First-principles data

tetragonal LiNaO in P4/nmm, biaxial ε$_∥$ = -0.8%, (001) plane / PBE+D3(BJ) / volume: 10 Å³ per atom
orthorhombic NaAs in P2$_1$2$_1$2$_1$ / BLYP / volume: 26 Å³ per atom
CdHg4SSe4 in Imm2 / PET-MAD-S 1.6 (machine-learned potential) / volume: 29 Å³ per atom
cubic K$_2$PbCuBr$_6$ in Fm$\bar{3}$m / revPBE / volume: 35 Å³ per atom
monoclinic CoGe / SevenNet-l3i5 (machine-learned potential) / volume: 13 Å³ per atom
PtPdNi2Si4 in Pm, -2.4% biaxial strain in the (010) plane / DFT (PBE) / volume: 14 Å³ per atom
Rb2GeClI5 in I4mm, at 2 GPa / DFT (PBE) / volume: 36 Å³ per atom
hexagonal NbFe$_6$Ge$_6$ in P6/mmm / DFT (PBE) / volume: 14 Å³ per atom; vs measured: volume = 13.40 Å³/atom (diffraction)
monoclinic Co$_2$Ni$_3$Cu$_2$ in Cm / DFT (PBEsol) / volume: 11 Å³ per atom
hexagonal ordered Sc$_{0.25}$Ga$_{0.75}$N in P$\bar{6}$m2, P = 6 GPa / PET-OMat-S (machine-learned potential) / volume: 12 Å³ per atom
trigonal Zn$_2$Al$_2$S$_5$ in P$\bar{3}$m1 / vdW-DF-C09 / volume: 17 Å³ per atom
cubic CsSnBr3 in Pm-3m / DFT (PBEsol) / volume: 38 Å³ per atom
tetragonal ordered SrZr$_{0.5}$Ti$_{0.5}$O$_3$ in I4/m / DFT (PBE) / volume: 13 Å³ per atom
monoclinic ordered FeTa$_2$S$_{2.5}$Se$_{2.5}$ in Cm, non-spin-polarized / PBE+D3(BJ) / volume: 20 Å³ per atom
orthorhombic MnFe$_2$Ni$_3$ in Pmma, +1.5% [001] uniaxial strain / MEAM (force field) / volume: 12 Å³ per atom
Nb4W3Mo in Pm / DFT (PBE) / volume: 17 Å³ per atom
cubic Mg$_2$Ge / r2SCAN meta-GGA / volume: 22 Å³ per atom
Li2FeCoP2 in P-4m2, -1% biaxial strain in the (001) plane / CHGNet 0.3.0 (machine-learned potential) / volume: 13 Å³ per atom
trigonal K$_2$PtSi$_2$ in P$\bar{3}$m1 / DFT (PBE) / volume: 38 Å³ per atom
wurtzite CuI / GFN1-xTB (tight binding) / volume: 30 Å³ per atom; vs measured: volume = 28.51 Å³/atom (diffraction)
AgCoO2 in R-3m / DFT (PBE) / volume: 11 Å³ per atom
orthorhombic CsYHgSe$_3$ in Cmcm, biaxial ε$_∥$ = +1%, (001) plane / DFT-LDA / volume: 30 Å³ per atom; vs measured: unstrained CsYHgSe3 (Cmcm): volume = 30.65 Å³/atom (153 K, diffraction)
Li2SrNb2O7 in I4/mmm / DFT (PBE) / volume: 12 Å³ per atom; vs measured: volume = 11.76 Å³/atom (diffraction)
θ-CuGa2 in P4/mmm, -1.5% biaxial strain in the (001) plane / MACE-MPA-0 (machine-learned potential) / volume: 16 Å³ per atom; vs measured: unstrained CuGa2 (P4/mmm): volume = 15.59 Å³/atom (diffraction)
cubic Cu$_3$Bi in Fm$\bar{3}$m / DFT (PBEsol) / volume: 16 Å³ per atom
Li2CdZnF6 in R3, +1.6% uniaxial strain along [11-20] / WC / volume: 11 Å³ per atom
4H-SiC, biaxial ε$_∥$ = +1.5%, (0001) plane / CHGNet 0.3.0+D3(BJ) (machine-learned potential) / volume: 10 Å³ per atom; vs measured: unstrained SiC (R3m): volume = 10.36 Å³/atom (diffraction)
SiCO4 in P2, -3.6% biaxial strain in the (010) plane / CHGNet 0.3.0 (machine-learned potential) / volume: 10 Å³ per atom
cubic PdTe$_2$ in Pa$\bar{3}$ / rVV10 / volume: 26 Å³ per atom; vs measured: PdTe2 (P-3m1): volume = 23.90 Å³/atom (113 K, diffraction)
tetragonal ordered Hg$_{0.75}$Cd$_{0.25}$S$_{0.5}$Te$_{0.5}$ in P4/mmm, P = 3 GPa / DFT-LDA / volume: 23 Å³ per atom
cubic K$_2$SeBr$_6$ in Fm$\bar{3}$m, -0.5% [110] uniaxial strain / PET-OMat-S (machine-learned potential) / volume: 34 Å³ per atom; vs measured: unstrained K2SeBr6 (Fm-3m): volume = 30.91 Å³/atom (diffraction)
tetragonal Rb$_2$PdCl$_4$ in P4/mmm, biaxial ε$_∥$ = +1.6%, (001) plane / PET-MAD-S 1.6 (machine-learned potential) / volume: 33 Å³ per atom